First-principles data

L12 VPt3, uniaxial strain ε = -1.5% along [001] by DFT-r2SCAN => V/N 14.7 Å3/atom; vs experimental value: unstrained VPt3 (Pm-3m): volume 14.59 Å³/atom (diffraction)
Na2HgBr3Cl in Amm2 by DFT-r2SCAN => average bond length from Cl to its 4 closest atoms 2.773 Å
TiZrTa2Si2 in I4mm by DFT-r2SCAN => density of states within about 0.2 eV of the Fermi energy 0.462 states/eV per atom
ScZrNi2 in Cmmm by WC => density of states within about 0.4 eV of the Fermi energy 0.937 states/eV per atom
Pb2ZnS3 in Immm by HISS => calculated lowest direct bandgap 1.898 eV
B4PAsSb2 in I-42m, +3% biaxial strain parallel to (001) by DFT-r2SCAN => a-axis lattice constant 5.095 Å, c-axis lattice parameter 9.820 Å, crystallographic density Dx 5.115 g/cm^3, ⟨dNN⟩ 2.110 Å, minimum distance from Sb to its nearest neighbors 2.255 Å, largest Sb–ligand distance in the first coordination shell 2.255 Å
Sn2S3Te in P-3m1, +1% (0001) biaxial strain, out-of-plane dimension fixed by DD-r2SCANH => calculated lowest direct bandgap 1.444 eV
Al3GaP4 in Amm2 by DFT-PBEsol => calculated band gap 1.17 eV
Zr6Zn2AlIn3 in I4mm by DFT-r2SCAN => density of states within about 0.4 eV of the Fermi energy 0.663 states/eV per atom
Tl3TeBr in C2/m, +1.5% biaxial strain in the (100) plane by SevenNet-l3i5 (machine-learned potential) => V/N 38.7 Å3/atom
Cd2Zn3Te5 in R3m by DFT-r2SCAN => calculated band gap 1.30 eV; vs experimental value: Cd0.4Zn0.6Te (alloy, zincblende, F-43m): optical gap 1.7 eV (film, direct, thermally evaporated, annealed at 400 C in Ar, UV-VIS-NIR spectroscopy)
Co2AlGa2 in P-3m1 by DFT (LDA) => density of states within about 0.2 eV of the Fermi energy 0.767 states/eV per atom